Simulation summary

Within PBEsol, B20 MnGe (+2% biaxial strain in the (111) plane, other dimensions held) is found to have a density of electronic states g(E) within roughly 0.2 eV on either side of the Fermi level of 0.559 states/eV per atom, a spin polarization P close to the Fermi level of -3.22 %, a largest atomic spin magnetic moment of 2.122 Bohr magnetons, an energy relative to the unstrained structure of 10.15 meV per atom and a mean in-plane stress σ<sub>∥</sub> (positive = tensile) of 6.479 GPa. In experiments on MnGe (P213), the ordered moment is 1.81 μB (for Mn, in a model of a helix of constant moment, at 1.8 K, by neutron diffraction, on a powder).
Within LAK, Mo<sub>2</sub>ReSSe<sub>5</sub> in Cm is found to have a density of electronic states g(E) within roughly 0.2 eV on either side of the Fermi level of 0.504 states/eV per atom.
Within PBEsol, the Nb-Ru-Co compound NbRuCo in P6<sub>3</sub>/mmc is found to have a density of electronic states g(E) within roughly 0.2 eV on either side of the Fermi level of 0.736 states/eV per atom, a shear modulus (VRH average) of 109.9 GPa, an aggregate Young's modulus Y (VRH) of 290.3 GPa, a second-order elastic constant C<sub>11</sub> of 460.5 GPa, a second-order elastic constant C<sub>12</sub> of 193.9 GPa and a second-order elastic constant C<sub>13</sub> of 163.9 GPa.
Within rVV10, platinum vanadium sulfide (PtV<sub>2</sub>S<sub>6</sub>) in C2/m (+2% uniaxial strain along [010]) is found to have a density of electronic states g(E) within roughly 0.2 eV on either side of the Fermi level of 0.206 states/eV per atom, an energy relative to the unstrained structure of 3.319 meV per atom and an axial stress under uniaxial loading (tensile positive) of 2.843 GPa.
Within PBEsol, PtSn4-type IrSn<sub>4</sub> (+2% uniaxial strain along [001], other dimensions held) (remark: doubtful) is found to have a density of electronic states g(E) within roughly 0.2 eV on either side of the Fermi level of 0.427 states/eV per atom and an energy relative to the unstrained structure of 4.342 meV per atom.
lead beryllium tin telluride (Pb<sub>2</sub>BeSnTe<sub>4</sub>) in P2/m was studied in r²SCAN, where its density of electronic states g(E) within roughly 0.2 eV on either side of the Fermi level equals 0.060 states/eV per atom.
Within N12, the Fe-Co-Ni compound Fe<sub>4</sub>Co<sub>3</sub>Ni in I4/mmm is found to have a density of electronic states g(E) within roughly 0.2 eV on either side of the Fermi level of 1.125 states/eV per atom, a spin polarization P close to the Fermi level of -77.24 % and a largest atomic spin magnetic moment of 2.596 Bohr magnetons.
scandium iridium iron boride (ScIrFeB<sub>2</sub>) in I-4m2 was studied in LDA (VWN), where its density of electronic states g(E) within roughly 0.2 eV on either side of the Fermi level equals 0.818 states/eV per atom, its spin polarization P close to the Fermi level equals -40.88 % and its largest atomic spin magnetic moment equals 1.472 Bohr magnetons.
cadmium oxide (CdO) in Pm-3m was studied in r2SCAN+D3(BJ), where its density of electronic states g(E) within roughly 0.2 eV on either side of the Fermi level equals 0.262 states/eV per atom and its mean magnitude of the group velocity on the Fermi surface equals 1.505 10⁵ m/s.
Within BEEF-vdW, GeHfS<sub>2</sub>Te<sub>2</sub> in P-3m1 is found to have a density of electronic states g(E) within roughly 0.2 eV on either side of the Fermi level of 0.304 states/eV per atom.
Within vdW-DF, tetragonal YC<sub>2</sub> in I4/mmm (+1.8% shear strain between [100] and [001]) is found to have a density of electronic states g(E) within roughly 0.2 eV on either side of the Fermi level of 0.258 states/eV per atom and a mean magnitude of the group velocity on the Fermi surface of 9.195 10⁵ m/s.
Within TPSS, silver tin selenide (AgSn<sub>2</sub>Se<sub>3</sub>) in Immm (-2% biaxial strain in the (001) plane) is found to have a density of electronic states g(E) within roughly 0.2 eV on either side of the Fermi level of 0.337 states/eV per atom.
Within WC, Fe2TeSeS2 in Pm (at 8 GPa) is found to have a density of electronic states g(E) within roughly 0.2 eV on either side of the Fermi level of 0.148 states/eV per atom.
yttrium nitride (Y<sub>4</sub>N<sub>3</sub>) in R-3m (at 16 GPa) was studied in mTASK (remark: doubtful: the average over energy may be far from the value at the Fermi level itself, and can even change the other way), where its density of electronic states g(E) within roughly 0.2 eV on either side of the Fermi level equals 0.221 states/eV per atom.
Within r2SCAN+SOC, RhPt8 in I4/mmm (+0.75% uniaxial strain along [001]) is found to have a density of electronic states g(E) within roughly 0.2 eV on either side of the Fermi level of 1.660 states/eV per atom, an energy relative to the unstrained structure of 0.487 meV per atom and an axial stress under uniaxial loading (tensile positive) of 1.248 GPa.
Sr<sub>2</sub>Ti<sub>2</sub>Sb<sub>2</sub>OF<sub>2</sub> in I4/mmm was studied in PBEsol, where its density of electronic states g(E) within roughly 0.2 eV on either side of the Fermi level equals 0.394 states/eV per atom.
Ca2TiS2Se2 in I4/mmm was studied in OFR2, where its density of electronic states g(E) within roughly 0.2 eV on either side of the Fermi level equals 0.191 states/eV per atom.
the Ru-Ir-Ni compound RuIr<sub>6</sub>Ni in P4/mmm was studied in HSE12s, where its density of electronic states g(E) within roughly 0.2 eV on either side of the Fermi level equals 0.642 states/eV per atom.
Within PBEsol, the Y-Zn-Cu compound Y<sub>2</sub>Zn<sub>2</sub>Cu in C2/m (on the lattice of La2Zn2Cu) is found to have a density of electronic states g(E) within roughly 0.2 eV on either side of the Fermi level of 0.821 states/eV per atom, a shear modulus (VRH average) of 20.27 GPa, an aggregate Young's modulus Y (VRH) of 52.78 GPa, a Poisson's ratio (Voigt–Reuss–Hill average) of 0.302, an isotropic aggregate V<sub>P</sub> of 3.580 km/s and a polycrystalline shear wave velocity of 1.907 km/s.
magnesium niobium oxide (MgNbO<sub>3</sub>) in Cmcm was studied in PBEsol, where its density of electronic states g(E) within roughly 0.2 eV on either side of the Fermi level equals 0.157 states/eV per atom.
the Nb-Ag-Au compound Nb<sub>6</sub>AgAu<sub>3</sub> in Amm2 was studied in r²SCAN, where its density of electronic states g(E) within roughly 0.2 eV on either side of the Fermi level equals 0.657 states/eV per atom, its shear modulus (VRH average) equals 62.07 GPa, its aggregate Young's modulus Y (VRH) equals 166.8 GPa, its Poisson's ratio (Voigt–Reuss–Hill average) equals 0.344, its isotropic aggregate V<sub>P</sub> equals 4.704 km/s and its polycrystalline shear wave velocity equals 2.293 km/s.
Within BEEF-vdW, the Mg-Al-Sn compound Mg<sub>3</sub>AlSn<sub>4</sub> in Pmmm is found to have a density of electronic states g(E) within roughly 0.2 eV on either side of the Fermi level of 0.457 states/eV per atom.
Within LDA, WNi4Al3 in I4/mmm (+2% uniaxial strain along [001]) is found to have a density of electronic states g(E) within roughly 0.2 eV on either side of the Fermi level of 0.566 states/eV per atom.
Within mBEEF, palladium carbide (Pd<sub>2</sub>C) in I4/mcm (on the lattice of Pd2B) is found to have a density of electronic states g(E) within roughly 0.2 eV on either side of the Fermi level of 0.440 states/eV per atom.